Within TM, SeTe2 (space group P1, No. 1) is found to have a theoretical minimum direct energy gap of 0.787 eV.

Within r²SCAN+rVV10, MgCrO4 (space group Cmcm) is found to have a theoretical minimum direct energy gap of 2.646 eV.

CuAuRb2Se2 (space group C2/m, No. 12) (+2% uniaxial deformation along [001], cell otherwise fixed) was studied in TASK, where its theoretical minimum direct energy gap equals 2.442 eV.

Within DFT-r2SCAN, GaSbO4 (gallium antimonate) (space group P21/c, No. 14) is found to have a theoretical minimum direct energy gap of 1.977 eV.

Within WC, TaLaPbSrO6 (space group Cm, No. 8) is found to have a theoretical minimum direct energy gap of 3.352 eV.

In experiments on ZnTe (P63mc), the band gap is 2.3 eV (nanostructure, micro-photoluminescence of single nanowires at room temperature). hexagonal zinc telluride (space group P63mc, No. 186) (strained +3.38% in shear between [1-100] and [11-20]) was studied in DFT-r2SCAN, where its theoretical minimum direct energy gap equals 1.746 eV.

ZnMgSeTe (space group Cc, No. 9) was studied in TPSSh, where its theoretical minimum direct energy gap equals 2.659 eV.

InVO4 (indium orthovanadate) (space group I41/a, No. 88) was studied in DFT-HSE06, where its theoretical minimum direct energy gap equals 3.378 eV.

YNaSe2 (space group R-3m, No. 166) was studied in MS2, where its theoretical minimum direct energy gap equals 3.131 eV.

Within HSE06+D3(BJ), dehydroxylated pyrophyllite (Al2Si4O11) (space group P-1, No. 2) is found to have a theoretical minimum direct energy gap of 6.182 eV.

As measured, BP (F-43m) has a smallest direct gap of 4.25 eV (film, photo- and electroreflectance). Within GLLB-SC, wurtzite boron monophosphide (+1.6% uniaxial deformation along [11-20], cell otherwise fixed) is found to have a theoretical minimum direct energy gap of 3.088 eV.

CsY2RbS4 (space group P-6m2, No. 187) was studied in DD-r²SCANH, where its theoretical minimum direct energy gap equals 4.718 eV.

As measured, unstrained SrAl2O4 (P21) has an optical gap of 6.5 eV (onset of fundamental absorption in VUV spectra). Within rev-vdW-DF2, SrAl2O4 (strontium monoaluminate) (space group C2, No. 5) ((010)-plane biaxial strain: -1.5%) is found to have a theoretical minimum direct energy gap of 4.429 eV.

In experiments on unstrained SiC (3C, F-43m), the smallest direct gap is 6.0 eV (298 K). Within DFT-HSE06, 8H-carborundum (+3% uniaxial deformation along [0001], cell otherwise fixed) is found to have a theoretical minimum direct energy gap of 3.859 eV.

Within DFT-HSE06, Sr2ScTaO6 (space group R-3) is found to have a theoretical minimum direct energy gap of 5.247 eV and a harmonic mean of the directional hole effective masses of 2.920 m_e.

Within DFT-HSE06, Zn3Mg2Se4Te (space group R3m, No. 160) is found to have a theoretical minimum direct energy gap of 1.550 eV.